{"compound": "CaCu2Si", "space_group": "P63/mmc, no. 194", "method": "r2SCAN", "bulk modulus [GPa]": 75}
{"compound": "Hf4Bi3Te", "space_group": "Pmmn", "method": "r²SCAN+D4", "bulk modulus [GPa]": 42}
{"compound": "LaCu4Al6", "space_group": "P-6m2", "method": "r2SCAN", "bulk modulus [GPa]": 107}
{"compound": "MnCoAl5", "space_group": "P4/mmm, no. 123", "method": "r2SCAN", "bulk modulus [GPa]": 109}
{"compound": "AlSiCN", "space_group": "Pmn21, no. 31", "method": "r²SCAN+rVV10", "bulk modulus [GPa]": 220}
{"compound": "famatinite-type InGa3P4", "method": "r2SCAN", "bulk modulus [GPa]": 82}
{"compound": "Gd3InMo6O24", "space_group": "P1, no. 1", "method": "r2SCAN", "bulk modulus [GPa]": 66}
{"compound": "rutile-type cobalt difluoride", "method": "r²SCAN+U", "bulk modulus [GPa]": 116, "measured": "bulk modulus = 102 GPa"}
{"compound": "ErFeIr", "space_group": "Imma, no. 74", "method": "r2SCAN", "bulk modulus [GPa]": 158}
{"compound": "Sr2Au3Sn5", "space_group": "Cmc21, no. 36", "method": "r²SCAN+rVV10", "bulk modulus [GPa]": 65}
{"compound": "MnRhAs", "space_group": "P-62m, no. 189", "method": "r2SCAN", "bulk modulus [GPa]": 147, "measured": "bulk modulus = 117.2 GPa (high-pressure X-ray diffraction)"}
{"compound": "FeW7(P2O7)8", "space_group": "P-1, no. 2", "method": "r²SCAN+U", "bulk modulus [GPa]": 59}
{"compound": "Mg2CoTa2O8", "space_group": "C2/c, no. 15", "method": "r²SCAN+U", "bulk modulus [GPa]": 118}
{"compound": "ZnSiBiSb", "space_group": "R3m, no. 160", "method": "r²SCAN+rVV10", "bulk modulus [GPa]": 51}
{"compound": "elemental boron", "space_group": "Pnnm, no. 58", "method": "r2SCAN", "bulk modulus [GPa]": 227, "measured": "bulk modulus = 227 GPa (γ (orthorhombic))"}
{"compound": "perovskite CaTcO3", "method": "PBEsol", "bulk modulus [GPa]": 190}